Formula & Symmetry & Theory & Bulk elastic modulus [GPa] & experimental value \\
\hline
Sc4Pt3Ag & R-3m & r2SCAN & 133 & - \\
WC-type niobium(III) nitride & P-6m2 & r2SCAN & 332 & NbN (hexagonal epsilon-NbN, P63/mmc): bulk modulus 360 GPa (powder, synchrotron XRD in diamond-anvil cell) \\
Rb2HgTe & Fm-3m & r²SCAN+rVV10 & 17 & - \\
Ag5SbO4 & C2/m & r2SCAN & 104 & - \\
FeVP2O8 & P21/m & r²SCAN+U & 64 & - \\
TaSc2B6 & P6/mmm & r2SCAN & 237 & - \\
AlFeNaH6 & P312 & r2SCAN & 52 & - \\
Mg3Au2Ga3 & Cmcm & r2SCAN & 76 & - \\
Ta5HfC5 & C2/m & r2SCAN & 290 & - \\
Fe4PrP12 & Im-3 & r2SCAN & 165 & - \\
V4CrRh & Cmmm & r2SCAN & 166 & - \\
Bi2Pd3S2 & I213 & r2SCAN & 72 & - \\
orthorhombic BaH4P2O8 & - & r2SCAN & 39 & - \\
C12H20N10O6Zn & P-1 & r²SCAN+rVV10 & 24 & - \\
SnRuSc2 & P4/mmm & r2SCAN & 93 & - \\
AuAgCuMg & F-43m & r2SCAN & 109 & - \\
Sn4Ir3RhCa2 & P-4m2 & r2SCAN & 118 & - \\
Sn2NiMgLa & P4/nmm & r2SCAN & 73 & - \\
MgZnSnO4 & Imma & r2SCAN & 155 & - \\
ScCuOSe & P4/nmm & r2SCAN & 101 & - \\
IrRhCrV & Pmmm & r2SCAN & 241 & - \\
ZnCu2Si & R-3m & r2SCAN & 133 & - \\
Zn4MgCa2Ge3 & P-4m2 & r2SCAN & 64 & - \\
Au2CuMg4 & R-3m & r2SCAN & 73 & - \\
AgAs2F12 & P-1 & r²SCAN+rVV10 & 24 & - \\
BaPd3Si & Imma & r2SCAN & 94 & - \\
HfAg2Te3 & C2/m & r²SCAN+rVV10 & 42 & - \\
CuLaP & P63/mmc & r2SCAN & 102 & - \\
YSr2AsO6 & Fm-3m & r2SCAN & 159 & - \\
Ga2Au2MgBa & P-3m1 & r2SCAN & 66 & - \\
CoAg2F6 & P21/c & r²SCAN+U & 34 & - \\
In6PtRh5 & Cmmm & r2SCAN & 170 & - \\